Calculated properties

Crystal, Space group, Case, Theory, Remark, Result, measured
PtCo3Ni, R3m, +1.5% uniaxial strain along [010], LDA, -, total magnetic moment per atom 1.2 μB/atom, -
Pt₄MnNb₅, "P4/mmm, #123", -, HISS, -, theoretical energy gap 0.0 eV, -
CuNi₅Ge₂, "R3̄m, #166", -, r2SCAN, -, "crystallographic density D_x 9.298 g/cm³; average nearest-neighbor distance ⟨d_NN⟩ 2.427 Å; unit cell dimension a 3.986 Å; length of lattice vector c 19.56 Å; ⟨d_NN⟩ (Ge site, 8-fold coordination) 2.443 Å", -
Sc₂MgGeO₆, "R3, #146", lattice parameters set to MgSc₂HfO₆ values, DSH, -, theoretical energy gap 6.5 eV, -
Zn₄Au₅Ge, "P4/mmm, #123", at 8 gigapascals, r2SCAN, -, average volume per atom 15 Å³/atom, -
Mo3GaC2, P63/mmc, on the lattice of V3GaC2, r2SCAN, -, density of states N(E) averaged over approximately E_F ± 0.4 eV 0.622 states/eV per atom, -
CH₆BF₄N₃, "R3m, #160", at 1 gigapascals, mTASK, -, theoretical smallest valence-to-conduction band gap at the same k-point 7.853 eV, CH6BF4N3 (R3m) at ambient pressure: optical gap = 6.42 eV (UV transmission cut-off edge)
SnUS, "P4/nmm, #129", -, HSEsol, -, total magnetic moment per atom 0.7 μB/atom, -
Rh2AgGe, Fm-3m, -, SevenNet-0 (machine-learned potential), without LO-TO splitting, top zone-centre optical mode 180 cm^-1, -
TlLi₂AsS₄, "I4̄2m, #121", +1.5% (100) biaxial strain, r2SCAN, -, optical transition energy (median) 5.917 eV; E_strain 1.371 meV/atom; average in-plane stress (tensile positive) 0.642 GPa, -
FeCoNi2, I4/mmm, -2.4% biaxial strain in the (001) plane, PBEsol, -, total magnetic moment per atom 1.4 μB/atom, -
Sr2CaPBi, P4/mmm, -, HSE06, -, theoretical smallest valence-to-conduction band gap at the same k-point 0.314 eV, -
Bi₂SbGaS₆, "R3m, #160", at 3 gigapascals, HSE06+D3(BJ), -, average volume per atom 21 Å³/atom, -
HfTi₂S₄Se₂, "Cm, #8", at 8 gigapascals, LDA, -, theoretical energy gap 0.0 eV, -
SnCd2S2Se, I4mm, -0.75% biaxial strain in the (110) plane, r2SCAN, -, average volume per atom 22 Å³/atom, -
C₃H₆N₁₀O₃, "P1, #1", at 2 gigapascals, rVV10, doubtful, CBM effective mass 4.99 m_0, -
MoHf₃N₃, "R3m, #160", -, PET-MAD-S 1.6 (machine-learned potential), without LO-TO splitting, top zone-centre optical mode 539 cm^-1, -
Ir₃V, "I4/mmm, #139", -, r2SCAN, -, "crystallographic density D_x 18.80 g/cm³; average nearest-neighbor distance ⟨d_NN⟩ 2.694 Å; unit cell dimension a 3.819 Å; length of lattice vector c 7.601 Å; ⟨d_NN⟩ (Ir site, 12-fold coordination) 2.696 Å", -
PtSnO₄, "Cmmm, #65", -, HSE06, -, theoretical energy gap 1.5 eV, -
AuSn, "Pm3̄m, #221", -, LDA, doubtful: it includes the strain energy of another functional's geometry, E_form 0.0 eV atom⁻¹, "AuSn (NiAs type, P63/mmc): formation enthalpy = -0.156 eV/atom (298 K)"
gamma-TiCu, P4/nmm, +1.5% shear strain between [110] and [001], r2SCAN, -, density of states N(E) averaged over approximately E_F ± 0.2 eV 0.580 states/eV per atom; average v_F 3.848 10⁵ m/s; E_strain 0.842 meV/atom; shear stress 1.304 GPa, -
In₃PAsSb, "Pm, #6", -, PET-MAD-S 1.6+D3(BJ) (machine-learned potential), -, average volume per atom 29 Å³/atom, -
GaRhSrO₆, "P312, #149", -, PBEsol+DMFT, -, largest persistent d-electron local moment in the paramagnet 0.345 Bohr magnetons; largest unscreened (instantaneous) d-shell local moment 1.616 Bohr magnetons, -
VKSe₂O₈, "C2/m, #12", -, PBEsol, -, total magnetic moment per atom 0.2 μB/atom, -
Ba3Mg6Pt3Ag2Au, Fmm2, -, HSE06, -, theoretical energy gap 0.0 eV, -
GaNi₄Zr₂Sb, "P3̄m1, #164", uniaxial strain ε = +2% along [11̄00], r2SCAN, -, unit cell dimension a 4.188 Å; length of lattice vector c 8.136 Å; crystallographic density D_x 8.294 g/cm³; average nearest-neighbor distance ⟨d_NN⟩ 2.529 Å; shortest center-to-vertex distance in the Sb coordination polyhedron 2.526 Å; maximum first-shell bond length around antimony 2.541 Å, -
AlV₄CuTe₈, "P4̄2m, #111", -, HSE06, -, total magnetic moment per atom 0.6 μB/atom, -
Zn₂Rh₄HfMg, "I4mm, #107", -, OFR2, doubtful: it includes the strain energy of another functional's geometry, energy difference ΔE with respect to the P4/mmm arrangement having 100% dissimilar-atom pairs -4.693 meV/atom, -
ZrCuN₂, "P3m1, #156", -, HSE06, -, E_form -0.5 eV atom⁻¹, -
La2Pd2AlInGa4, Pmm2, -, HSE06, without LO-TO splitting, top zone-centre optical mode 293 cm^-1, -
CsAlTe2, C2/c, -, HSE06, -, incompressibility 10 GPa, -
Ni₄Pt₃, "R3, #146", -, HSE06, without LO-TO splitting, top zone-centre optical mode 225 cm^-1, -